Within PBE, CO2 (P6322, no. 182) is found to have a density of 2.719 g/cm³, a mean distance to the nearest neighbour of 1.388 Å, a lattice constant a of 4.118 Å, a lattice constant c of 7.324 Å and a mean distance from the C site to its 4 nearest neighbours of 1.396 Å. In the lab, CO2 (solid, Pa-3) shows a density of 1.53 g/cm³ (solid). Within PBE+U, Na4Fe3ZnF12 (Im-3m, no. 229) is found to have a volume of 13.8 Å³ per atom. Sc2O3 (P-3m1) was studied in PBE, where its volume equals 11.3 Å³ per atom. In the lab, Sc2O3 (Ia-3) shows a volume of 11.92 Å³/atom (diffraction). Within SevenNet-l3i5 (machine-learned potential), EuTiO3 (Pm-3m, no. 221) (+1.5% biaxial strain in the (001) plane, other dimensions held) is found to have an energy relative to the unstrained cell of 6.828 meV/atom and a mean in-plane stress, positive in tension of 5.744 GPa. Within PBE, Pb2RuNbO6 (P4/mmm, no. 123) (+2% biaxial strain in the (001) plane, other dimensions held) is found to have a net magnetic moment of 0.11 μB per atom. Within PBE, B5N2Sb3 (Imm2, no. 44) is found to have a density of 5.834 g/cm³, a mean distance to the nearest neighbour of 1.834 Å, a lattice constant a of 3.336 Å, a lattice constant b of 16.14 Å, a lattice constant c of 4.728 Å and a mean distance from the Sb site to its 4 nearest neighbours of 2.272 Å. CuAl (P-6m2, no. 187) (-2.25% uniaxial strain along [0001]) was studied in LDA (remark: without LO-TO splitting), where its highest zone-center phonon frequency equals 338 cm⁻¹. Sr2TaSnO6 (P4/mmm) was studied in r²SCAN (remark: doubtful), where its density of states within about 0.2 eV of the Fermi level equals 0.119 states/eV per atom. InGa2P3 (P3m1, no. 156) was studied in PET-OMAD-S (machine-learned potential), where its volume equals 21.9 Å³ per atom. MoTaS2Se2 (P-6m2) was studied in r²SCAN+rVV10, where its computed band gap equals 0.00 eV. La2Rh2In (P4/mbm, no. 127) was studied in rSCAN (remark: doubtful: it includes the strain energy of another functional's geometry), where its formation energy equals -0.79 eV per atom. Within PBEsol, BSb (F-43m, no. 216) is found to have a hole mass (harmonic mean over directions) of 0.206 m_e.